DFT results

With DFT-PBEsol, we obtain for CuAuLi4Sb2 (R3m, no. 160) (biaxial ε∥ = +1%, (0001) plane) (remark: without LO-TO splitting) a highest-frequency Γ mode without LO–TO splitting of 386 1/cm.
With rigid-ion Morse (force field), we obtain for Ba2ZrSnO6 (P4/mmm) (-0.5% biaxial strain in the (001) plane) (remark: without LO-TO splitting) a highest-frequency Γ mode without LO–TO splitting of 876 1/cm.
Calculations on BiRuAl2O6 (R3) with SevenNet-l3i5 (machine-learned potential) (remark: without LO-TO splitting) yield a highest-frequency Γ mode without LO–TO splitting of 645 1/cm.
Calculations on LiBSe2 (P3m1) with DFT (LDA) (remark: without LO-TO splitting) yield a highest-frequency Γ mode without LO–TO splitting of 798 1/cm.
Calculations on AgK2I3 (P-3m1, no. 164) with DFT-PBEsol (remark: without LO-TO splitting) yield a highest-frequency Γ mode without LO–TO splitting of 146 1/cm.
With SevenNet-0 (machine-learned potential), we obtain for InGa5Sb6 (R3) (remark: without LO-TO splitting) a highest-frequency Γ mode without LO–TO splitting of 180 1/cm.
Calculations on rock-salt AlN (ε_[111] = +2%, uniaxial) with revTPSS (remark: without LO-TO splitting) yield a highest-frequency Γ mode without LO–TO splitting of 437 1/cm. Measurements on AlN (F-43m) find a highest zone-centre phonon of 646 cm⁻¹ (film, infrared spectroscopic ellipsometry).
Calculations on antifluorite Rb2S (Fm-3m, no. 225) (biaxial ε∥ = -2%, (001) plane) with DFT-PBEsol (remark: without LO-TO splitting) yield a highest-frequency Γ mode without LO–TO splitting of 165 1/cm.
Calculations on Ba2SnTiO6 (Pmm2) with DFT-PBE (remark: without LO-TO splitting) yield a highest-frequency Γ mode without LO–TO splitting of 654 1/cm.
Calculations on ordered AlAs0.5Sb0.5 (R3m, no. 160) (ε_[11-20] = +1%, uniaxial) with DFT-PBEsol (remark: without LO-TO splitting) yield a highest-frequency Γ mode without LO–TO splitting of 354 1/cm.
Calculations on NiZrSi2 (P4/mmm, no. 123) with WC (remark: without LO-TO splitting) yield a highest-frequency Γ mode without LO–TO splitting of 374 1/cm.
Calculations on ReO3-type WO3 with DFT-PBE (remark: without LO-TO splitting) yield a highest-frequency Γ mode without LO–TO splitting of 548 1/cm.
With DFT-PBE, we obtain for cubic TiSrO3 (Pm-3m, no. 221) (biaxial ε∥ = +0.5%, (001) plane) (remark: without LO-TO splitting) a highest-frequency Γ mode without LO–TO splitting of 509 1/cm. Experiment gives unstrained TiSrO3 (cubic perovskite, Pm-3m) a highest zone-centre phonon of 544 cm⁻¹ (single crystal, 300 K, infrared ellipsometry).
With PBE+D3(BJ), we obtain for CdI2-type HfS2 (ε_[1-100] = +1%, uniaxial) (remark: without LO-TO splitting) a highest-frequency Γ mode without LO–TO splitting of 331 1/cm. Measurements on unstrained HfS2 (1T, P-3m1) find a highest zone-centre phonon of 337.4 cm⁻¹ (single crystal, 300 K, Raman scattering).
With DFT (r2SCAN), we obtain for an ultrathin sheet of GaS (remark: without LO-TO splitting) a highest-frequency Γ mode without LO–TO splitting of 364 1/cm.
With EAM (force field), we obtain for Ni2Co3Pd5 (Cmmm, no. 65) (remark: without LO-TO splitting) a highest-frequency Γ mode without LO–TO splitting of 257 1/cm.
Calculations on NiPt2CoFe4 (R3m, no. 160) with MACE-MPA-0 (machine-learned potential) (remark: without LO-TO splitting) yield a highest-frequency Γ mode without LO–TO splitting of 225 1/cm.
With PET-OMat-S (machine-learned potential), we obtain for SnMg2SrH8 (P-3m1, no. 164) (remark: without LO-TO splitting) a highest-frequency Γ mode without LO–TO splitting of 1455 1/cm.
With DFT-PBEsol, we obtain for ordered Ge0.5Sn0.5O2 (Cmmm, no. 65) (remark: without LO-TO splitting) a highest-frequency Γ mode without LO–TO splitting of 774 1/cm.
Calculations on 3C-SiC (ε_[001] = -1%, uniaxial) with GFN1-xTB (tight binding) (remark: without LO-TO splitting) yield a highest-frequency Γ mode without LO–TO splitting of 692 1/cm. In the lab, unstrained SiC (3C (zinc blende), F-43m) shows a highest zone-centre phonon of 797.5 cm⁻¹ (292 K, FTIR reflectance).
With PET-OMAD-S (machine-learned potential), we obtain for GaAl2Sc3N6 (R3, no. 146) (remark: without LO-TO splitting) a highest-frequency Γ mode without LO–TO splitting of 676 1/cm.
Calculations on ordered In0.5Ga0.5Se (R3m, no. 160) (ε_[1-100] = +4.5%, uniaxial) with r2SCAN+D3(BJ) (remark: without LO-TO splitting) yield a highest-frequency Γ mode without LO–TO splitting of 264 1/cm.
With DFT-PBE, we obtain for AlIn3PAs3 (Pm, no. 6) (remark: without LO-TO splitting) a highest-frequency Γ mode without LO–TO splitting of 383 1/cm.
Calculations on ordered Mg0.5Cd0.5S (P3m1, no. 156) (keeping the MgCdSe2 lattice) with DFT-PBE (remark: without LO-TO splitting) yield a highest-frequency Γ mode without LO–TO splitting of 243 1/cm.